{"compound": "ThCr2Si2-type BaPd2As2", "method": "PBE", "volume [Å³ per atom]": 22}
{"compound": "rock-salt YS", "space_group": "#225", "system": "under 1.5 GPa", "measured": "YS (Fm-3m) at ambient pressure: volume = 20.65 Å³/atom (diffraction)", "method": "PBEsol", "volume [Å³ per atom]": 20}